{"compound": "VTi2S3Se3", "space_group": "No. 8", "method": "rev-vdW-DF2", "ΔEf [eV atom⁻¹]": -1.1}
{"compound": "Sn2CoRhBa", "space_group": "No. 129", "method": "GGA-PBEsol", "ΔEf [eV atom⁻¹]": -0.4}
{"compound": "C5H12O4", "space_group": "No. 82", "expt.": "formation enthalpy -920.5 kJ/mol (combustion calorimetry)", "method": "SCAN", "remark": "doubtful: it includes the strain energy of another functional's geometry", "ΔEf [eV atom⁻¹]": -0.5}
{"compound": "PtIr", "space_group": "No. 141", "method": "RPA@PBEsol", "remark": "doubtful: it includes the strain energy of another functional's geometry", "ΔEf [eV atom⁻¹]": 0.1}
{"compound": "Ba2Cu2Cd2O5", "space_group": "C2/m", "method": "r²SCAN+D3(BJ)-ATM", "ΔEf [eV atom⁻¹]": -1.6}
{"compound": "CuNiLa2", "space_group": "No. 11", "method": "SevenNet-0 (machine-learned potential)", "remark": "doubtful: it relaxed to a cell whose proportions differ from the given one's by over 8%", "ΔEf [eV atom⁻¹]": -0.3}
{"compound": "VSi", "space_group": "No. 198", "method": "OFR2", "ΔEf [eV atom⁻¹]": -0.4}
{"compound": "KLiZnS2", "space_group": "I-4m2", "method": "PET-MAD-S 1.6 (machine-learned potential)", "ΔEf [eV atom⁻¹]": -1.3}
{"compound": "AlCa2BaO4F", "space_group": "No. 140", "method": "GGA-PBEsol", "ΔEf [eV atom⁻¹]": -3.2}
{"compound": "BaAs", "space_group": "No. 194", "method": "r²SCAN", "ΔEf [eV atom⁻¹]": -1.2}
{"compound": "Sc5SeO4", "space_group": "No. 166", "method": "MACE-MPA-0 (machine-learned potential)", "ΔEf [eV atom⁻¹]": -2.7}
{"compound": "Ta2Bi2O7", "space_group": "No. 227", "method": "vdW-DF-C09", "remark": "doubtful: it includes the strain energy of another functional's geometry", "ΔEf [eV atom⁻¹]": -2.3}
{"compound": "Ca5Ga4Ge", "space_group": "P4/mmm", "method": "PET-OMat-S (machine-learned potential)", "remark": "doubtful: it relaxed to a cell whose proportions differ from the given one's by over 8%", "ΔEf [eV atom⁻¹]": -0.4}
{"compound": "Be4KAs3", "space_group": "No. 123", "method": "optPBE-vdW", "ΔEf [eV atom⁻¹]": -0.3}
{"compound": "Al4Y6CdMg", "space_group": "No. 123", "method": "MACE-MPA-0 (machine-learned potential)", "ΔEf [eV atom⁻¹]": -0.4}
{"compound": "C13H10P4O5", "space_group": "No. 5", "method": "r²SCAN+D4", "remark": "doubtful: the cell isn't fully relaxed", "ΔEf [eV atom⁻¹]": -0.3}
{"compound": "Rh2La3CaSi2", "space_group": "No. 1", "method": "GGA-PBEsol", "ΔEf [eV atom⁻¹]": -0.7}
{"compound": "CuAuBa2As2", "space_group": "No. 187", "method": "GGA-PBEsol", "ΔEf [eV atom⁻¹]": -0.8}
{"compound": "NiRuY2Ge4", "space_group": "No. 38", "method": "vdW-DF2", "ΔEf [eV atom⁻¹]": -0.5}
{"compound": "AlCu2Pt2Ti3", "space_group": "No. 25", "method": "r²SCAN", "remark": "doubtful: it includes the strain energy of another functional's geometry", "ΔEf [eV atom⁻¹]": -0.5}
{"compound": "Al3Lu9SO2", "space_group": "No. 164", "method": "r²SCAN", "ΔEf [eV atom⁻¹]": -1.2}
{"compound": "NiPd2", "space_group": "No. 139", "system": "ferromagnetically ordered", "method": "GGA-PBEsol", "ΔEf [eV atom⁻¹]": 0.0}
{"compound": "Al6Ni4CoIr", "space_group": "No. 107", "method": "HSE", "ΔEf [eV atom⁻¹]": -0.7}
{"compound": "Pb7Se3Te4", "space_group": "No. 166", "system": "R-3m-type order, 29% pairs of dissimilar atoms", "method": "MS2", "remark": "doubtful: it includes the strain energy of another functional's geometry", "ΔEf [eV atom⁻¹]": -0.4}